With DFT-PBEsol, we obtain for Ba3Sr3P3ICl2 in Cm (-3.6% biaxial strain in the (001) plane) a calculated VBM–CBM gap of 1.0 eV.

Calculations on TaMnCoAl in F-43m with DFT-HSE06 yield a calculated VBM–CBM gap of 1.5 eV.

Calculations on BaSr3O4 in Pm-3m (+2% biaxial strain in (001), no Poisson relaxation) with DFT-HSE06 yield a calculated VBM–CBM gap of 3.9 eV.

With RS-DDH, we obtain for KMgBi in P4/nmm (at 2 gigapascals) a calculated VBM–CBM gap of 1.3 eV. As measured, KMgBi (P4/nmm) at ambient pressure has a band gap of 0.02 eV (single crystal, 5.2 K, scanning tunnelling spectroscopy).

Calculations on Zr4CN in Cmmm (+2% biaxial strain in the (010) plane, other dimensions held) with HSEsol yield a calculated VBM–CBM gap of 0.0 eV.

Calculations on Cu2In2S3Te in C2 ([100], [010] shear strain component = +3.6%) with M05-2X yield a calculated VBM–CBM gap of 3.6 eV.

With GW (G0W0 from r²SCAN), we obtain for CsScS2 in R-3m a calculated VBM–CBM gap of 3.3 eV.

Calculations on B4CO4 in I-4 with DFT (LDA) yield a calculated VBM–CBM gap of 5.3 eV.

Calculations on BaSrPb2O6 in Imm2 with DFT-PBEsol yield a calculated VBM–CBM gap of 0.4 eV.

Calculations on MgCdZn2TeSe3 in Cm with DFT-HSE06 yield a calculated VBM–CBM gap of 2.2 eV.

Calculations on D03 Fe3Ge (+3% biaxial strain parallel to (110)) with HISS yield a calculated VBM–CBM gap of 0.0 eV.

With DFT-HSE06, we obtain for Ba4MgZn in P4/mmm a calculated VBM–CBM gap of 0.0 eV.

With HISS, we obtain for In2Ga2STe3 in Pm a calculated VBM–CBM gap of 1.2 eV.

Calculations on SrAl2Te4 in P4/nbm with DFT (LDA) yield a calculated VBM–CBM gap of 1.3 eV.

With DFT-PBEsol, we obtain for ZnAsTe in Pmn2_1 (same cell size and shape as CoAsTe) a calculated VBM–CBM gap of 0.0 eV.

With DFT (LDA), we obtain for C14 Laves phase Na2K a calculated VBM–CBM gap of 0.0 eV.

With HSE12s, we obtain for CuPdP in F-43m a calculated VBM–CBM gap of 0.0 eV.

With DFT-HSE06, we obtain for MgZnO2 in I4_1/amd (at 2.5 gigapascals) a calculated VBM–CBM gap of 3.8 eV. Measurements on Mg0.5Zn0.5O (alloy) find a band gap of 4.5 eV (film, metastable solid solution).

Calculations on SrO2 in Cmcm (+2% biaxial strain parallel to (001)) with DFT-HSE06 yield a calculated VBM–CBM gap of 4.3 eV.

With DFT-HSE06, we obtain for InGaAs2 in Cm a calculated VBM–CBM gap of 0.7 eV. Experiment gives Ga0.5In0.5As (alloy, F-43m) a band gap of 0.72 eV (polycrystal, 300 K, direct, n = 5e16 to 2.5e18 cm-3, photoconductivity).

Calculations on BaTa2O6 in P4/mmm with WC yield a calculated VBM–CBM gap of 2.1 eV. Measurements on BaTa2O6 (orthorhombic) find a band gap of 4.1 eV.

With DFT-HSE06, we obtain for cubic Cu3N (+1.5% uniaxial deformation along [111]) a calculated VBM–CBM gap of 0.9 eV. Experiment gives unstrained Cu3N (Pm-3m) a band gap of 1.75 eV.

Calculations on PbB2SnO6 in R-3 (+2% uniaxial strain along [0001]) with r²SCAN0+SOC yield a calculated VBM–CBM gap of 5.9 eV.

Calculations on RbKCa2P2 in P4mm with TASK yield a calculated VBM–CBM gap of 3.3 eV.

With vdW-DF2, we obtain for SrRu2SiGe in I4mm a calculated VBM–CBM gap of 0.0 eV.

Calculations on Li2CaI4 in C2/m with DFT (LDA) yield a calculated VBM–CBM gap of 3.7 eV.

Calculations on Pt2CdZn in Pmmm with HSEsol+SOC yield a calculated VBM–CBM gap of 0.0 eV.

With TASK, we obtain for LaNiCu2 in R3m a calculated VBM–CBM gap of 0.0 eV.

Calculations on ZrMo2O8 in C2/c with LC-ωPBE yield a calculated VBM–CBM gap of 9.8 eV.

Calculations on Hf3N4 in R-3m with GW (G0W0 from HSE06) yield a calculated VBM–CBM gap of 1.8 eV. When Hf3N4 (I-43d) is measured, the band gap is 1.8 eV (at an unstated temperature, by x-ray absorption and emission).

Calculations on CoPt4Ni in P4/mmm with DFT-HSE06 yield a calculated VBM–CBM gap of 0.0 eV.

Calculations on Sn3VS7Te in P3m1 (same cell size and shape as Sn3ZrS7Te) with optB86b-vdW yield a calculated VBM–CBM gap of 0.0 eV.